Computed values

1. Se4 Ti1 Zr1 (P2/m): PBE+D3(BJ) mean atomic volume 22 Å³ per atom; vs expt.: volume = 23.13 Å³/atom (diffraction)
2. MgPbSSe (R3m), P substituting for S, 1 in 7: PBE calculated widest DOS gap near the Fermi level EF 0.745 eV, calculated E_gap (HOMO-LUMO) 0.000 eV
3. Hf1 Pt1 Si2 (Pmc2₁): optB88-vdW (remark: doubtful: it includes the strain energy of another functional's geometry) formation energy from the elements -0.5 eV atom⁻¹
4. Mg2 O1 S1 (P4/mmm), (110) facet, 19.4 Å film: PBE+D3(BJ) conduction band minimum below the vacuum level 2.5 eV
5. C (R-3m), sheet, 2 layers: optB86b-vdW cleavage energy Ecl 0.4 J/m2
6. C15 MgCu₂, Ag atom occupying a Cu lattice site, 1 in 16: r²SCAN near-Fermi-level density of states (DOS, window half-width ≈ 0.4 eV) 0.365 states/eV per atom
7. S1 Se2 Te3 Zn6 (P31m): PBE average electron effective mass 0.09 m_e
8. As1 Cl1 Cu1 Sc1 (R3m), two-dimensional crystal, 2 layers: r²SCAN near-Fermi-level density of states (DOS, window half-width ≈ 0.2 eV) 0.464 states/eV per atom, spin polarisation of the electronic states near the Fermi level 41.51 %, maximum local spin moment 0.293 Bohr magnetons
9. Cd1 Cu2 La2 (Cmmm), (100) facet, 4.3 Å film: PBE near-Fermi-level density of states (DOS, window half-width ≈ 0.2 eV) 1.365 states/eV per atom
10. B1 Ga1 Mn2 (Pmn2₁), (010) facet, 19.4 Å film: PBEsol electron work function 4.5 eV
11. Mo3 S4 Se4 W1, two-dimensional crystal: PBEsol (remark: doubtful) VBM depth below vacuum 6.0 eV
12. alpha-cristobalite germanium dioxide (P4₁2₁2), (001) facet, 7.2 Å film: PBEsol VBM depth below vacuum 8.1 eV